* Ca2MgN [R-3m, #166]: LDA density 2.20 g/cm³, states at Fermi level 0.34 per eV per atom
* Ca5Pb3 [P63/mcm, #193]: r2SCAN+rVV10 volume 33 Å³ per atom
* K3CuMo2O8 [C2, #5]: r2SCAN density 3.50 g/cm³, energy above competing phases 49 meV/atom, cohesive energy 4.91 eV/atom
* Cs7AuC58 [P2/m, #10], wavelength: 633, thickness: 10: PBEsol contrast of the reflectance between polarisations at 633 nm 24 points, redness a* less yellowness b* 19
* AlBC2 [R-3m, #166]: r2SCAN density 2.91 g/cm³, energy above competing phases 878 meV/atom, cohesive energy 5.53 eV/atom, states at Fermi level 0.26 per eV per atom
* Li2CoO3 [Fddd, #70]: r2SCAN+U largest atomic moment 0.94 μB, magnetisation 0.00 T, lead of parallel spins over the best other order -5 meV per magnetic atom
* CsLi4BrCl4 [Amm2]: r2SCAN computed band gap 5.4 eV
* CaEuSnCl6 [P3m1, #156], element: Cl: r2SCAN+rVV10 field gradient Vzz at Cl 2.63 10²¹ V/m², asymmetry η of the gradient at Cl 0.00, quadrupole coupling of ³⁵Cl 5.19 MHz, quadrupole resonance frequency of ³⁵Cl 2.59 MHz
* KNa2B3O6 [C2/c]: HSE06 computed least direct gap 5.96 eV
* CaCuZn3Al [P-6m2, #187]: PBEsol formation energy -0.2 eV per atom
* Sr2ScIn3O8 [Pmn21, #31]: r2SCAN density-of-states mass of the electrons 0.35 mₑ, electron mass in the lightest direction 0.33 mₑ, electron mass in the heaviest direction 0.39 mₑ, electrons' distance to the next band at their edge 1.31 eV, density-of-states mass of the holes 9.39 mₑ, hole mass in the lightest direction 3.55 mₑ
* stibnite antimony sulfide [Pnma, #62], carriers: electrons: a model fitted to full electron-phonon transport (PBEsol, on bands fitted to HSE06's, with spin-orbit coupling) best power factor with electrons, as a mean over directions, by a model fitted to full matrix elements 5.9 μW/(cm K²)
* Al2O2(C4O4) [C2/m, #12]: r2SCAN electronic permittivity 3.04
* MgCdSn2P4 [I-42m]: r2SCAN with independent particles and r2SCAN's gap electronic permittivity by independent particles 9.94, spread of the onset of absorption between polarisations 0.24 eV
* ScPtZn [Pnma, #62]: r2SCAN share of sunlight that a flat surface absorbs 39 %, plasmonic quality −ε1/ε2 at 633 nm 0.02, reflectance at 633 nm 55 %
* CsClF [Pbam]: r2SCAN+rVV10 density 2.92 g/cm³, cohesive energy 2.98 eV/atom
* γ-PdCl2 [P21/c], gap: HSE06, wavelength: 589, thickness: 500: r2SCAN+rVV10 with independent particles and HSE06's gap, where absorption reaches 1 per μm (remark: by direct transitions alone, 0.64 eV above the indirect gap) photon energy at which absorption reaches 1 per μm 2.73 eV
* Li2BC [R-3m, #166]: r2SCAN+rVV10, for the best-conducting or the mean polarisation energy of the lowest plasmon for the best-conducting or the mean polarisation 2.14 eV
* Rb2KAg3As2 [R-3m]: r2SCAN+rVV10 density 4.94 g/cm³, cohesive energy 2.67 eV/atom
* BiP3O9 [P21/c]: r2SCAN computed least direct gap 5.36 eV
* HgTaWS4 [Amm2, #38]: HSE06 formation energy -0.9 eV per atom
* thorium ditelluride [Pnma, #62], gap: G0W0, wavelength: 1064, thickness: 500: r2SCAN+rVV10 computed Kane energy of the transition across the least direct gap 0.00 eV
* LiAgAl2 [Fm-3m]: r2SCAN density 4.53 g/cm³, energy above competing phases 61 meV/atom, states at Fermi level 0.21 per eV per atom
* CuAuTe [Cmcm, #63]: r2SCAN+rVV10 density 9.73 g/cm³, energy above competing phases 118 meV/atom, cohesive energy 3.43 eV/atom, states at Fermi level 0.14 per eV per atom
* Ga3AlO6 [R3, #146]: HSE06 computed band gap 5.3 eV [measured: Al0.5Ga1.5O3 (alloy, monoclinic beta, C2/m): band gap 5.15 eV (film, XPS energy loss onset)]
* Cd2B5O9At·H2O [P1, #1]: r2SCAN density 4.92 g/cm³, energy above competing phases 50 meV/atom
* Na2CuP [Cmcm, #63]: r2SCAN volume 20 Å³ per atom [measured: volume 20.05 Å³/atom (diffraction)]
* K3AgCl4 [R3m, #160]: r2SCAN net magnetic moment 0.0 μB per atom
* SrHf2S4 [P2/m, #10]: r2SCAN mean ε2 of the transitions between bands from 800 to 2500 nm 2.1, mean absorption of a small sphere in water from 700 to 1350 nm 24.5 μm² per μm³, mean absorption of a small sphere in water from 400 to 700 nm 9.0 μm² per μm³
* Li2AuI3 [P-42m, #111]: HSE06 computed least direct gap 3.35 eV, computed band gap with spin-orbit coupling 2.94 eV
* Bi(CO3)F [Fdd2, #43]: a learned potential height above the crystal of the lowest other structure that a search finds, as a learned potential, and not DFT, relaxes both -108 meV per atom
* MoReB2 [Amm2, #38]: r2SCAN volume 10 Å³ per atom